{"formula": "InAl2N3", "sg": "P3m1", "xc": "HSE06@PBE", "calculated band gap [eV]": 2.3}
{"formula": "In4Ga3BN8", "sg": "Pm", "xc": "r2SCAN", "calculated band gap [eV]": 0.7}
{"formula": "Sr2TiSnO6", "sg": "I4/m", "case": "uniaxial strain ε = +2% along [001]", "xc": "HSE06", "calculated band gap [eV]": 4.3}
{"formula": "Pb3Sn2S2Se3", "sg": "R3m", "case": "(001) in-plane biaxial strain of -1.5%", "xc": "PBE", "calculated band gap [eV]": 0.2}
{"formula": "PbBr2 (lead bromide)", "sg": "Cmce", "case": "+1% (001) biaxial strain, out-of-plane dimension fixed", "xc": "HSE06", "calculated band gap [eV]": 3.2, "experiment": "unstrained PbBr2 (Pnma): band gap = 4.23 eV (from exciton spectrum)"}
{"formula": "FeNi3", "sg": "Cmmm", "case": "on the lattice of PdNi3", "xc": "PBE", "calculated band gap [eV]": 0.0}
{"formula": "MoWS4", "case": "sheet", "xc": "HSEsol", "calculated band gap [eV]": 2.3}
{"formula": "2H-tin disulfide", "sg": "P-3m1", "case": "3 GPa", "xc": "LAK", "calculated band gap [eV]": 1.6, "experiment": "SnS2 (P-3m1) at ambient pressure: band gap = 2.2 eV (298 K, direct)"}
{"formula": "Cs2S3 (dicesium trisulfide)", "sg": "Cmc21", "case": "applied [010]–[001] shear of +1.8%", "xc": "HSE06@PBE", "calculated band gap [eV]": 2.4}
{"formula": "Ga4AlAs5", "sg": "Imm2", "xc": "r2SCAN", "calculated band gap [eV]": 1.2, "experiment": "Al0.2Ga0.8As (alloy, F-43m): band gap = 1.7 eV (film, host layers of quantum well solar cell)"}
{"formula": "In3As2Sb", "sg": "Cm", "xc": "LAK", "calculated band gap [eV]": 0.0}
{"formula": "TaNbSe5", "sg": "I4mm", "case": "2 GPa", "xc": "PBEsol", "calculated band gap [eV]": 0.0}
{"formula": "TiSeTe", "case": "2D sheet", "xc": "rSCAN", "calculated band gap [eV]": 0.0}
{"formula": "SrAl2ZrO6", "sg": "R32", "xc": "PBE0@PBE", "calculated band gap [eV]": 6.1}
{"formula": "Cs2Pb2Cl3Br3", "sg": "P-4m2", "xc": "PBEsol", "calculated band gap [eV]": 1.8, "experiment": "CsPbBr1.5Cl1.5 (alloy, Pnma): band gap = 2.6 eV (diffuse reflectance)"}
{"formula": "Pb7S2Se5", "sg": "Immm", "xc": "AM05", "calculated band gap [eV]": 0.4}